Task: estimate the MACE-MPA-0 (machine-learned potential) result for RuZrSr$_{2}$O$_{6}$ (I4/m) ((001) plane strained biaxially by +2.4%).
Answer: strain-induced change in total energy 12.20 meV per atom and ⟨σ$_{∥}$⟩ (tension positive) 5.926 GPa

Task: estimate the r²SCAN result for VTaTiSi$_{6}$ (P2) ((001) plane strained biaxially by -2%).
Answer: distance from tantalum to the furthest atom in its first coordination sphere 2.700 Å and strain perpendicular to the (001) plane 0.825 %

Task: estimate the r²SCAN result for C40 WSi$_{2}$.
Answer: average volume per atom 13.4 Å³ per atom
Experiment gives WSi2 (I4/mmm) a volume of 13.48 Å³/atom (diffraction).

Task: estimate the PBEsol result for BiGaNi$_{2}$ (Pmc2$_{1}$) (+1.2% [001] uniaxial strain).
Answer: lattice constant a 3.683 Å, b 5.970 Å, unit-cell parameter c 5.782 Å, crystallographic density D$_{x}$ 10.35 g/cm^3, mean distance to the closest neighbouring atom 2.448 Å and minimum distance from Bi to its nearest neighbors 2.616 Å

Task: estimate the PET-OMat-S (machine-learned potential) result for Ta2MoGa (Fm-3m) (remark: without LO-TO splitting).
Answer: ω$_{max}$(Γ) 203 1/cm

Task: estimate the PBEsol result for Fe6PtNi (P4/mmm) (+1.5% uniaxial strain along [110], other dimensions held).
Answer: mean distance to the closest neighbouring atom 2.480 Å, minimum distance from Ni to its nearest neighbors 2.456 Å and distance from nickel to the furthest atom in its first coordination sphere 2.456 Å

Q: What does PBE give for Sn$_{2}$Cu$_{3}$Pd$_{3}$ (R3m)?
A: The average volume per atom is 15.6 Å³ per atom.

Q: What does PBEsol give for monoclinic CoGe (C2/m) (-0.8% biaxial strain in the (001) plane)?
A: The average volume per atom is 12.7 Å³ per atom.

Q: What does LDA give for Mg$_{4}$Te$_{3}$Se (P$\bar{4}$3m)?
A: The calculated bandgap energy is 2.05 eV.

Q: What does PET-OMat-S (machine-learned potential) give for Zn$_{8}$S$_{5}$Se$_{3}$ (P3m1) (+1% [1$\bar{1}$00] uniaxial strain)?
A: The average volume per atom is 21.6 Å³ per atom.

Q: What does PBE give for Ga$_{4}$SeS$_{3}$ (P3m1) ((0001) plane strained biaxially by +1.5%)?
A: The electron effective mass is 0.16 m0.

Q: What does PET-OMat-S (machine-learned potential) give for Hg$_{5}$S$_{4}$Se (I$\bar{4}$m2) (remark: without LO-TO splitting)?
A: The ω$_{max}$(Γ) is 247 1/cm.

Task: estimate the MEAM (force field) result for Al$_{4}$Ni$_{3}$ (C2/m) (remark: doubtful: it relaxed to a cell whose proportions differ from the given one's by over 8%).
Answer: bulk elastic modulus 113 GPa

Task: estimate the RPBE result for Zn$_{2}$SSe (P3m1) ((0001) plane strained biaxially by +2%).
Answer: lowest optical phonon frequency at Γ (imaginary shown as negative) 58.40 1/cm

Task: estimate the LAK result for ordered ReS0.5Se0.5Te (P3m1) (remark: doubtful: a missing or small moment may come from starting with too little spin, or none).
Answer: DOS within ~0.2 eV of E$_{F}$ 0.847 states/eV per atom

Task: estimate the PBE+D3(BJ) result for Sn$_{2}$VS$_{3}$Se$_{3}$ (P3m1) ((0001) plane strained biaxially by -2%).
Answer: lattice constant a 3.545 Å, unit-cell parameter c 17.78 Å, crystallographic density D$_{x}$ 5.335 g/cm^3, mean distance to the closest neighbouring atom 2.554 Å, minimum distance from S to its nearest neighbors 2.550 Å and distance from sulfur to the furthest atom in its first coordination sphere 2.555 Å

Task: estimate the PBE result for Ga$_{4}$Ag (P$\bar{6}$m2).
Answer: DOS within ~0.2 eV of E$_{F}$ 0.327 states/eV per atom

Q: What does rev-vdW-DF2 give for 2H-WSe2 (P63/mmc)?
A: The average volume per atom is 21.0 Å³ per atom.
Experiment gives it a volume of 20.26 Å³/atom (diffraction).

Task: estimate the PBEsol result for CaHgF3 (R3c).
Answer: average volume per atom 16.4 Å³ per atom

Q: What does PBE give for Ti$_{3}$SrBa$_{2}$O$_{9}$ (Pmm2) (+4.5% [100]/[001] shear strain) (remark: doubtful: the cells may differ in a second way, such as a distortion that only some of them made, so their differences needn't come from the stated change)?
A: The electron effective mass is 0.77 m0.

Task: estimate the vdW-DF-cx result for PbZrBa$_{2}$O$_{6}$ (P4/mmm).
Answer: formation energy per atom -2.76 eV/atom

Q: What does PET-OMAD-S (machine-learned potential) give for BiIn$_{2}$Pt$_{8}$ (P4/mmm)?
A: The average volume per atom is 17.2 Å³ per atom.

Task: estimate the MACE-MPA-0 (machine-learned potential) result for LiBSe$_{2}$ (P3m1) ((0001) plane strained biaxially by +1.5%).
Answer: average volume per atom 19.2 Å³ per atom

Q: What does rev-vdW-DF2 give for Bi2O3 (Fd-3m)?
A: The average volume per atom is 17.8 Å³ per atom.
As measured, Bi2O3 (P-421c) has a volume of 16.91 Å³/atom (diffraction).

Task: estimate the LDA result for CaBaF$_{2}$Br$_{2}$ (R3m).
Answer: calculated bandgap energy 4.41 eV

Q: What does LDA give for a freestanding sheet of Zr$_{4}$S$_{5}$Se$_{3}$?
A: The ionisation energy is 6.11 eV.

Q: What does PBE give for HfZrGeSnO$_{8}$ (I$\bar{4}$)?
A: The hole effective mass m$_{h}$* harmonically averaged over directions is 3.004 m0.

Task: estimate the PBE result for NbC (P$\bar{6}$m2) (keeping the NbN lattice).
Answer: single-crystal elastic constant C13 168.8 GPa, single-crystal elastic constant C33 790.5 GPa and single-crystal elastic constant C44 59.51 GPa

Task: estimate the PET-MAD-S 1.6 (machine-learned potential) result for delta′-Ti$_{2}$N ((001) plane strained biaxially by +0.8%).
Answer: average volume per atom 12.7 Å³ per atom
In the lab, unstrained Ti2N (I41/amd) shows a volume of 12.58 Å³/atom (diffraction).

Task: estimate the r²SCAN result for GaFeMn$_{4}$O$_{7}$ (P6$_{3}$/mmc).
Answer: calculated band gap on the k-point mesh, which may exceed the true gap (0 if below 0.1 eV) 0.00 eV

Task: estimate the PBE result for Al$_{4}$PAs$_{3}$ (Pmm2).
Answer: average volume per atom 22.9 Å³ per atom

Q: What does PBEsol give for a freestanding sheet of GaSbSeTe$_{2}$?
A: The DOS within ~0.2 eV of E$_{F}$ is 0.350 states/eV per atom.